Simulation summary

GaNi4As3 (P-6m2)
functional: LDA
mean density of states in a window of roughly ±0.2 eV centred on EF: 0.565 states/eV per atom

AuPO4 (C2/c)
functional: PBEsol
cell volume per atom: 14.4 Å3/atom

rock-salt BaO (Fm-3m), ε_biax = +2.4% in the (001) plane, all other strains zero
functional: DSH
theoretical VBM–CBM gap: 4.71 eV
experiment: unstrained BaO (NaCl structure, Fm-3m): band gap 3.98 eV (2 K, direct, at X)

Ni2B (I4/mcm), under an applied pressure of 3 GPa
functional: r2SCAN
cell volume per atom: 8.4 Å3/atom
experiment: Ni2B (I4/mcm) at ambient pressure: volume 8.82 Å³/atom (diffraction)

Cd5SSe4 (I-4)
functional: PBEsol
K0: 54 GPa

Ga2BP3 (Imm2)
functional: r2SCAN
remark: without LO-TO splitting
maximum zone-center phonon frequency (no LO-TO splitting): 691 cm⁻¹

Al3As2Sb (P3m1)
functional: PBEsol
elastic stiffness coefficient c13: 33.97 GPa
elastic stiffness coefficient c33: 127.8 GPa
elastic stiffness coefficient c44: 30.81 GPa
ν_VRH: 0.268
HV (empirical estimate): 5.321 GPa
longitudinal wave velocity of the polycrystalline aggregate: 5.321 km/s

α-WCl6, under an applied pressure of 8 GPa
functional: HSE06+D3
theoretical direct band gap: 2.139 eV

Cu2Mg2Ba (I4/mmm), fixed CaMg2Cu2 cell
functional: PBEsol
mean density of states in a window of roughly ±0.2 eV centred on EF: 0.521 states/eV per atom

orthorhombic MgSiN2 (Pna21), -2.4% uniaxial strain along [100]
functional: r2SCAN
remark: without LO-TO splitting
maximum zone-center phonon frequency (no LO-TO splitting): 972 cm⁻¹
experiment: unstrained MgSiN2 (wurtzite-derived orthorhombic, Pna21): highest zone-centre phonon 1026 cm⁻¹ (powder, Raman)

Pt3Sn2Pb (R32)
functional: LDA
cell volume per atom: 20.5 Å3/atom

W3Mo (Immm), ε_biax = +2% in the (010) plane, all other strains zero
functional: HSE06
remark: without LO-TO splitting
maximum zone-center phonon frequency (no LO-TO splitting): 250 cm⁻¹

Al3Cu3NbTa (P4mm), ε_biax = +3% in the (001) plane, all other strains zero
functional: PBEsol
lowest optical-branch frequency at the BZ center (negative for an imaginary mode): 104.7 cm⁻¹

Ge4SnS3Se2 (Imm2)
functional: PBEsol
cell volume per atom: 21.4 Å3/atom

chalcostibite CuSbS2 (Pnma)
functional: HSE06
remark: without LO-TO splitting
maximum zone-center phonon frequency (no LO-TO splitting): 349 cm⁻¹
experiment: CuSbS2 (chalcostibite, Pnma): highest zone-centre phonon 335 cm⁻¹ (film, Raman)

Sc2InN3 (P-3m1), -1.2% biaxial strain in the (0001) plane
functional: WC
theoretical direct band gap: 1.938 eV